DFT results

With DFT-PBEsol, we obtain for Ga$_{2}$Na$_{6}$As$_{3}$P [Cm] a lowest optical phonon at the zone centre (negative if imaginary) of 42.97 cm⁻¹.
Calculations on AlRuMg$_{2}$ [P6$_{3}$/mmc] with MACE-MPA-0 (machine-learned potential) yield a shear modulus (Hill average) of 47.84 GPa, a Young's modulus (Hill average) of 120.8 GPa, an elastic constant C11 of 169.5 GPa, an elastic constant C12 of 78.94 GPa, an elastic constant C13 of 40.70 GPa and an elastic constant C33 of 124.2 GPa.
Calculations on HfTa3Ga4Sb4 [I4mm] with PET-MAD-S 1.6 (machine-learned potential) yield a formation energy of -0.22 eV per atom.
With PET-OMat-S (machine-learned potential), we obtain for Ga$_{3}$AgSc$_{2}$ [Pmm2] (at 8 GPa) (remark: without LO-TO splitting) a highest zone-center phonon of 272 cm⁻¹.
With PET-MAD-S 1.6 (machine-learned potential), we obtain for SnCdAg$_{2}$Te$_{3}$Se [Cm] a bulk modulus of 42 GPa.
With SCAN+rVV10, we obtain for Mg2HfZrPt4 [P4/mmm] (remark: doubtful: it includes the strain energy of another functional's geometry) a formation energy of -1.19 eV per atom.
Calculations on GaRh$_{2}$BaAs [I4mm] (+1% biaxial strain in the (100) plane) with hybrid DFT (HSE06) yield a volume of 21.4 Å³ per atom.
Calculations on NaRuF6 [R-3, #148] (ε_biax = +0.5% in the (0001) plane) with DFT (r2SCAN) yield a strain normal to the (0001) plane of -0.331 %.
Calculations on Ge2Si [I41/amd] with hybrid DFT (HSE06) yield a calculated smallest direct gap of 1.116 eV.
Calculations on Al$_{3}$P$_{2}$As [I$\bar{4}$m2] with DFT (r2SCAN) yield a formation energy of -0.70 eV per atom.
With DFT (r2SCAN), we obtain for wurtzite InP (+1.5% uniaxial strain along [1-100]) a mean transverse strain of -0.394 %.
With OFR2, we obtain for A15 V3Au [Pm-3n] (-1.2% biaxial strain in the (001) plane) (remark: doubtful: the average over energy may be far from the value at the Fermi level itself, and can even change the other way) a density of states within about 0.2 eV of the Fermi level of 1.678 states/eV per atom.
With DFT (r2SCAN), we obtain for KHCl2 [R-3m] a calculated smallest direct gap of 6.134 eV.
Calculations on Au1 Cu1 O4 Pb2 [#123] with DFT (r2SCAN) (remark: doubtful) yield a density of states within about 0.2 eV of the Fermi level of 0.422 states/eV per atom.
With DFT (r2SCAN), we obtain for Zn$_{2}$Hg$_{2}$STe$_{3}$ [Pm] (at 2 GPa) (remark: without LO-TO splitting) a highest zone-center phonon of 253 cm⁻¹.
Calculations on CuWTi [I4mm] with DFT-PBEsol (remark: doubtful: the cell is unstable against strain in DFT) yield an elastic constant C11 of 195.3 GPa, an elastic constant C12 of 249.6 GPa, an elastic constant C13 of 158.8 GPa, an elastic constant C33 of 242.9 GPa and an elastic constant C44 of 79.68 GPa.
With r2SCAN+SOC, we obtain for AlInGaZr [Pmmm] a density of states within about 0.2 eV of the Fermi level of 0.388 states/eV per atom and a mean Fermi velocity of 6.694 10⁵ m/s.
Calculations on LaNiZnSi [R3m] (on the lattice of LaNiZnAl) with DFT-PBEsol yield a resistivity from phonons at 300 K (in the basal plane) of 58.62 μΩ cm, a resistivity from phonons at 300 K (along c) of 103.2 μΩ cm, an electron-phonon coupling constant λ of 1.004 and an electrons' mean free path at 300 K of 2.610 nm.
With BEEF-vdW, we obtain for Sn$_{3}$Se$_{2}$ [I4/mmm] a density of states within about 0.2 eV of the Fermi level of 0.324 states/eV per atom.
With DFT-PBEsol, we obtain for chalcopyrite MgSiAs$_{2}$ a volume of 23.4 Å³ per atom.
With hybrid DFT (HSE06), we obtain for VW$_{3}$N$_{4}$ [Pm] (remark: doubtful: it includes the strain energy of another functional's geometry) a formation energy of -0.27 eV per atom.
Calculations on Bi$_{2}$Se$_{3}$ [C2/m] with HSE06+D3(BJ) yield a calculated band gap of 0.85 eV. In the lab, Bi2Se3 (rhombohedral alpha, R-3m) shows a band gap of 0.35 eV.
With HISS, we obtain for Zr$_{2}$HfS$_{2}$Se$_{4}$ [P3m1] (at 6 GPa) a calculated smallest direct gap of 1.825 eV.
Calculations on Al$_{3}$Rh$_{2}$Ir [Cmmm] with PET-OMat-S (machine-learned potential) yield a volume of 13.6 Å³ per atom.